vdW-DF3-opt2 predicts that FeMo7S16 (P-6m2, #187) has a volume of 17.6 Å³ per atom. r²SCAN+rVV10 gives BaAl2Te2Se2 (Cccm, #66) a density of 4.46 g/cm³, an energy above competing phases of 25 meV/atom and a cohesive energy of 4.14 eV/atom. r2SCAN gives Sc9Al3N2 (P-3m1, #164) (remark: the magnetic order is undecided) a largest atomic moment of 0.11 μB, a magnetisation of 0.08 T, a size of the spin polarisation at Fermi level of 37 % and a lead of parallel spins over the best other order of 4 meV per magnetic atom. HSE06 predicts that Ca2CdP2 (Cmc21, #36) has a calculated least direct gap of 2.03 eV, a calculated band gap with spin-orbit coupling of 2.02 eV, a density of 3.54 g/cm³ and an energy above competing phases of -43 meV/atom. As measured, it has an optical gap of 1.98 eV (at an unstated temperature, by optical measurements). r2SCAN predicts that iron at an interstitial site in In3AlN4 (Cm, #8) (remark: may include the filling of a band, with the framework broken) has a binding energy of one added Fe atom of -3.43 eV. r2SCAN predicts that the (101) surface of PdTe (P42/m) has a surface energy of 0.51 J/m². LDA predicts that nitrogen at an interstitial site in V3B2 (P4/mbm, #127) has a binding energy of one added N atom of 1.09 eV, a volume that one added N atom takes up of 6.0 Å³ and a change of the cell's net moment with one N atom added of 0.00 μB. r²SCAN+rVV10 predicts that NbCu (Pmmn, #59) has a calculated band gap of 0.00 eV. r2SCAN gives Y4SbS2 (Cmcm) a volume of 24.8 Å³ per atom. G0W0 with spin-orbit coupling predicts that olivine-type dilithium tetrachlorozincate has a calculated band gap of 7.85 eV. r2SCAN gives Na2MgHfO4 (P2/m, #10) a net magnetic moment of 0.00 μB per atom. r2SCAN gives the (100) surface of YPt2Si (Pnma) a surface energy of 1.60 J/m². the study of adsorption in HSE06+D4 (starting from r²SCAN's structures) gives a (1 1 0) slab of CuTaO3 (C2/m, #12) an adsorption energy of H2O by HSE06+D4 of -0.77 eV, an adsorption energy of NH3 by HSE06+D4 of -1.14 eV and an adsorption energy of H2O less that of NH3 by HSE06+D4 of 0.37 eV. HSE06 gives ZrSiO4 (I41/amd) a volume of 10.9 Å³ per atom. As measured, it has a volume of 10.90 Å³/atom (diffraction). r²SCAN+rVV10 gives a (0001) slab of Ta8Ru (R-3, #148) a surface energy of 3.20 J/m². r²SCAN+rVV10 predicts that a neutral Tl vacancy in TlAgTe (Pnma) has a change of the net moment by a vacancy of 0.00 μB. r2SCAN gives a (1 -3 2) slab of Ag16ScAl15Se8S24 (P1, #1) a surface energy of 0.52 J/m². HSE06+D3 gives chalcopyrite CuGaS2 (I-42d) a calculated band gap of 2.34 eV. In the lab, CuGaS2 (I-42d) shows a band gap of 2.44 eV (chalcopyrite). r²SCAN+rVV10 gives Hg2Cd2ZnTe5 (C2, #5) a net magnetic moment of 0.00 μB per atom. r²SCAN+rVV10 gives a (1 0 2) slab of Al4SnSb2Te (I-42m, #121) a surface energy of 0.74 J/m². r2SCAN predicts that InZr6N4 (Cmcm, #63) has a formation energy of -1.46 eV per atom. r2SCAN gives a dilute solid solution of arsenic in tungsten (Im-3m, #229) a heat of solution of As on W's site of 1.74 eV, a heat of solution of As on W's site at saturation of 1.90 eV and a change of volume by one atom of As on W's site of -1.3 Å³. HSE06 predicts that Ca4B6O13 (I-43m) has a calculated least direct gap of 6.87 eV. the study of a defect (r²SCAN, against HSE06's band edges, with one trapped carrier's self-interaction removed) predicts that gallium-site magnesium in ZnGaAlO4 (Imma, #74) has a defect's formation energy in mid-gap, under the growth that favours it of 0.18 eV.